DFT results

Calculations on the (10-10) surface of ScAlN2 (R-3m) (4.4 Å film) with DFT (PBEsol) yield an ionisation energy of 3.50 eV.
Calculations on a (112̄0) slab of In₂NP (R3m) (d_slab = 7.6 Å) with DFT (PBE) yield an ionisation energy of 5.13 eV.
With HSE06@PBE, we obtain for a (010) slab of cotunnite-type CaH₂ (d_slab = 8.8 Å) an ionisation energy of 5.09 eV.
Calculations on a 2D slab of Mo₃Te₂Se₄ with r2SCAN meta-GGA yield an ionisation energy of 5.23 eV.
Calculations on a (101̄0) slab of Al₅GaN₆ (P31m) (d_slab = 4.7 Å) with HSE06@PBE yield an ionisation energy of 6.28 eV.
Calculations on a (010) slab of monoclinic HfO₂ (d_slab = 7.8 Å) with DFT (PBE) yield an ionisation energy of 3.79 eV.
Calculations on a 2D slab of CdTiCl₆ with DFT (PBE) yield an ionisation energy of 7.86 eV.
Calculations on a (110) slab of zinc-blende SiGe (d_slab = 11.9 Å, hydrogen termination) with PW91 yield an ionisation energy of 4.57 eV.
Calculations on a (010) slab of In₃P₂Sb (Imm2) (d_slab = 6.4 Å) with rSCAN yield an ionisation energy of 4.79 eV.
With HSEsol, we obtain for a 2D slab of NaBiAsBr (R3m) (1L nanosheet) (remark: doubtful) an ionisation energy of 4.62 eV.
With HSE06@PBE, we obtain for a (100) slab of Ga₂SeS (Pmn2₁) (d_slab = 5.6 Å) an ionisation energy of 5.96 eV.
Calculations on a 2D slab of alpha-PtO₂ (P3̄m1) (2-layer) with r2SCAN+D3(BJ) yield an ionisation energy of 7.28 eV.
Measurements on the (001) surface of TiO2 (P42/mnm) find an ionisation energy of 7.36 eV (single crystal, (001) face, photoelectron spectroscopy). Calculations on the (001) surface of rutile TiO2 (P42/mnm) (5.9 Å film) with DFT (PBE) yield an ionisation energy of 6.82 eV.
Calculations on a (112̄0) slab of CdZnSe₂ (R3m) (d_slab = 8.3 Å) with r2SCAN meta-GGA yield an ionisation energy of 6.01 eV.
Calculations on a 2D slab of WMoSe₄ (C2/m) (1L nanosheet) with HSE06@PBE yield an ionisation energy of 5.34 eV.
Calculations on a (001) slab of CdSb (Pbca) (d_slab = 4.3 Å) with DFT (PBEsol) yield an ionisation energy of 4.45 eV.